First-principles data

When magnesium thiocyanate (C2/m, monoclinic) is calculated with DFT (LDA) (remark: without LO-TO splitting), the highest zone-center phonon frequency is 2038 cm-1.
When magnesium hydride (R3, rhombohedral) is calculated with DFT (r2SCAN) (remark: without LO-TO splitting), the highest zone-center phonon frequency is 1496 cm-1.
When C2 N4 Th1 (I4/mcm, tetragonal) is calculated with r2SCAN+rVV10 (remark: without LO-TO splitting), the highest zone-center phonon frequency is 2087 cm-1.
When lutetium oxyhydroxide (P21/m, monoclinic) is calculated with DFT (r2SCAN) (remark: without LO-TO splitting), the highest zone-center phonon frequency is 3808 cm-1.
We ran r2SCAN+rVV10 on bismuth uranate (P-3m1, trigonal) (remark: without LO-TO splitting) and found that its highest zone-center phonon frequency is 643 cm-1.
We ran r2SCAN+rVV10 on sodium lead lanthanum chloride (NaPbLaCl6) (P3, trigonal) (remark: without LO-TO splitting) and found that its highest zone-center phonon frequency is 241 cm-1.
When ZrNbO3(PO4) (P-3) is calculated with DFT (r2SCAN) (remark: without LO-TO splitting), the highest zone-center phonon frequency is 1148 cm-1.
We ran DFT (r2SCAN) on ErTaO4 (P2/c) (remark: without LO-TO splitting) and found that its highest zone-center phonon frequency is 816 cm-1.
Experimentally, K2SiH6 (Fm-3m) has a highest zone-centre phonon of 1739 cm⁻¹ (powder, Raman). We ran DFT (r2SCAN) on potassium hexahydridosilicate (P63mc, hexagonal) (remark: without LO-TO splitting) and found that its highest zone-center phonon frequency is 1819 cm-1.
When sodium rhodium telluride (NaRhTe2) (R-3m, rhombohedral) is calculated with r2SCAN+rVV10 (remark: without LO-TO splitting), the highest zone-center phonon frequency is 202 cm-1.
We ran r2SCAN+rVV10 on Sb2S3 (P21/m) (remark: without LO-TO splitting) and found that its highest zone-center phonon frequency is 334 cm-1.
When Ba1 Ca1 O4 Si1 (P3m1, trigonal) is calculated with DFT (r2SCAN) (remark: without LO-TO splitting), the highest zone-center phonon frequency is 1014 cm-1.